HSE run on Ba3(CN2)2Te (space group P-3m1) finished: calculated electronic band gap = 2.39 eV
r²SCAN run on Ba2LaNbO6 (space group Fm-3m) finished: calculated electronic band gap = 3.58 eV
r²SCAN+rVV10 run on monoclinic BiTeBrO₂(TeO₃) (space group Cm) finished: calculated electronic band gap = 2.92 eV
GW (G₀W₀@HSE06) run on cubic perovskite CsMgH₃, start: HSE06 finished: calculated electronic band gap = 4.33 eV
r²SCAN run on monoclinic yttrium rhodium silicide Y₈Rh₃Si₈ (space group Pm) finished: calculated electronic band gap = 0.00 eV
r²SCAN run on hexagonal Tc₃Rh intermetallic (space group P6₃/mmc) finished: calculated electronic band gap = 0.00 eV
HSE run on monoclinic potassium zinc indium oxide KZn₃InO₅ (space group P2₁/m) finished: calculated electronic band gap = 2.66 eV
HSE run on rhombohedral calcium titanium oxide CaTiO₃ (space group R3̄) finished: calculated electronic band gap = 5.43 eV; vs experiment: CaTiO3 (perovskite): band gap 3.5 eV (approximate value)
DD-r²SCANH with spin-orbit coupling run on delafossite AgScO₂ finished: calculated electronic band gap = 3.99 eV; vs experiment: optical gap 3.8 eV (powder, diffuse reflectance)
HSE run on Hg2IBr (space group I4mm) finished: calculated electronic band gap = 2.54 eV
GW (G₀W₀@HSE06) run on hexagonal TaOCl₂ (space group P6/mmm), start: HSE06 finished: calculated electronic band gap = 2.48 eV
r²SCANh run on MgIn2Te4 (space group I-4) finished: calculated electronic band gap = 2.22 eV
HSE run on cubic potassium actinium oxide K₃AcO₃ (space group Pm3̄m) finished: calculated electronic band gap = 2.47 eV
r²SCAN+rVV10 run on rhombohedral Si₂O₃Br₂ (space group R3) finished: calculated electronic band gap = 5.19 eV
GW (G₀W₀@r²SCAN) run on rhombohedral Pb₄Te₃Se (space group R3m), start: r²SCAN finished: calculated electronic band gap = 0.75 eV
G0W0 with spin-orbit coupling run on tetragonal LuOCl (space group P4/nmm) finished: calculated electronic band gap = 7.09 eV
r²SCAN+rVV10 run on MoHg2P2S2 (space group P3m1) finished: calculated electronic band gap = 0.31 eV
GGA-PBE run on rhombohedral cesium niobium chloride CsNbCl₆ (space group R3̄) finished: calculated electronic band gap = 2.27 eV
HSE run on Li3Ti4O9 (space group C2/m) finished: calculated electronic band gap = 0.00 eV
GGA-PBE run on tetragonal lithium chromium antimonide Li₃CrSb₂ (space group I4̄2d) finished: calculated electronic band gap = 0.00 eV
r²SCAN+rVV10 run on trigonal Mg₂SeBr₂ (space group P3̄m1) finished: calculated electronic band gap = 3.66 eV
HSE run on NbReO6 (space group P4mm) finished: calculated electronic band gap = 1.51 eV
HSE run on tetragonal sodium lanthanum zinc phosphide Na₂LaZn₂P₃ (space group I4/mmm) finished: calculated electronic band gap = 0.46 eV
HSEsol run on Ag3Mg8Al3S14 (space group P21) finished: calculated electronic band gap = 3.74 eV